First-principles data

HSE06 hybrid DFT predicts that WNb<sub>3</sub>S<sub>7</sub>Te in Pm, No. 6 (at a pressure of 4.5 GPa) has a density of states within about 0.4 eV of the Fermi level of 0.389 states/eV per atom. Stillinger-Weber (force field) gives Cd<sub>2</sub>Hg<sub>5</sub>S<sub>7</sub> in R3m, No. 160 a volume of 25.0 Å³/atom. MVS gives Cu<sub>2</sub>CdPbS<sub>3</sub>Te in Cm, No. 8 a density of states within about 0.2 eV of the Fermi level of 0.133 states/eV per atom. HSE06+D3(BJ) gives Ce<sub>2</sub>GeCl<sub>2</sub> in P-3m1, No. 164 (remark: doubtful) a theoretical band gap of 0.49 eV. r2SCAN meta-GGA gives CaZnCdSO6 in R3 a reflectance at 589 nm of 11.50 %, a refractive index at 589 nm of 2.026, an extinction coefficient at 589 nm of 0.000, a refractive index at 193 nm of 2.251 and an extinction coefficient at 193 nm of 0.582. PET-MAD-S 1.6+D3(BJ) (machine-learned potential) gives cubic perovskite CsCdF3 in Pm-3m a formation energy of -2.77 eV/atom. RPA@PBEsol gives TiRhCoCd in F-43m, No. 216 (remark: doubtful: it includes the strain energy of another functional's geometry) a formation energy of -0.31 eV/atom. DFT-LDA predicts that TiNiAl<sub>6</sub> in C2/m, No. 12 (C2/m-ordered, unlike-pair fraction 83%) (remark: doubtful: it includes the strain energy of another functional's geometry) has an energy relative to the C2/m order with 50% unlike pairs of 3.000 meV/atom. HSE06 hybrid DFT gives Au<sub>3</sub>VSSe<sub>3</sub> in R3m, No. 160 a density of 6.986 g/cm³, a mean distance to the nearest neighbour of 2.373 Å, a lattice constant a of 8.394 Å, a lattice constant c of 10.64 Å and a mean distance from the Au site to its 4 nearest neighbours of 2.531 Å. BEEF-vdW gives C<sub>14</sub>H<sub>20</sub>CuF<sub>12</sub>N<sub>2</sub>O<sub>2</sub> in P2/c, No. 13 a magnetic moment of 0.02 μB/atom. rev-vdW-DF2 gives elemental fluorine in Fmmm, No. 69 (at a pressure of 2 GPa) a volume of 12.4 Å³/atom. DFT-LDA gives CsNa<sub>2</sub>Bi in Fm-3m, No. 225 (constrained to the CsNa<sub>2</sub>Sb lattice) an electron effective mass of 0.03 m_e. r2SCAN meta-GGA predicts that TaTiCo<sub>3</sub>Cu in R3m, No. 160 (+2.4% axial strain in the [0001] direction) has a density of states within about 0.2 eV of the Fermi level of 1.235 states/eV per atom, an energy relative to the unstrained cell of 6.994 meV/atom and a uniaxial stress, positive in tension of 7.121 GPa. r2SCAN meta-GGA predicts that In<sub>4</sub>GaB<sub>2</sub>P<sub>7</sub> in Imm2, No. 44 (+2% isotropic strain within the (010) plane) has a median energy of the optical transitions of 4.334 eV, an energy relative to the unstrained cell of 7.465 meV/atom and a mean in-plane stress, positive in tension of 2.953 GPa. When MgZn2O3 (alloy, P63mc) is measured, the band gap is 3.99 eV (film, optical transmission). DSH predicts that MgZn<sub>2</sub>O<sub>3</sub> in P3m1, No. 156 has a theoretical smallest direct gap of 4.454 eV. DFT (PBEsol) predicts that C<sub>14</sub>H<sub>18</sub>Br<sub>2</sub>At<sub>2</sub>N<sub>2</sub> in P-1, No. 2 (remark: doubtful: the cell isn't fully relaxed) has a volume of 13.3 Å³/atom. DFT (PBEsol) predicts that HfTa<sub>4</sub>W<sub>5</sub> in P4/mmm, No. 123 (remark: doubtful: two programs disagree under PBEsol) has a refractive index at 589 nm of 2.737, an extinction coefficient at 589 nm of 2.953 and an extinction coefficient at 193 nm of 3.378. WC predicts that La<sub>2</sub>ScInN in P4/mmm, No. 123 has a volume of 23.4 Å³/atom. PET-OMAD-S (machine-learned potential) gives a sheet of zinc(II) chloride (in-plane ε<sub>xx</sub> = ε<sub>yy</sub> = -0.75%) a lowest optical phonon at the zone centre (negative if imaginary) of 121.6 cm⁻¹. r2SCAN meta-GGA predicts that Ca<sub>2</sub>Ni<sub>6</sub>SnC in R-3m, No. 166 (+2.4% isotropic strain within the (0001) plane) has an energy relative to the unstrained cell of 8.101 meV/atom and a mean in-plane stress, positive in tension of 3.335 GPa. PET-OMat-S (machine-learned potential) predicts that CoMoSe4 in P2/c has a lowest optical phonon at the zone centre (negative if imaginary) of 95.21 cm⁻¹. DD-RSH-CAM predicts that Mg<sub>2</sub>SeTe in Pmn2<sub>1</sub>, No. 31 (Pm-ordered, unlike-pair fraction 50%) (remark: doubtful: a label or description may not fit the structure that was computed) has a theoretical band gap of 3.27 eV. In the lab, Bi2O2Se (I4/mmm) shows a hole mass of 0.3 m_e (single crystal, transverse, ARPES). r2SCAN meta-GGA gives bismuth oxyselenide in I4/mmm, No. 139 a hole mass (harmonic mean over directions) of 0.514 m_e. HSE06 hybrid DFT predicts that Ti<sub>2</sub>PtSiGe in Immm, No. 71 (remark: doubtful: it includes the strain energy of another functional's geometry) has an energy relative to the Pmc21 order of -3.948 meV/atom.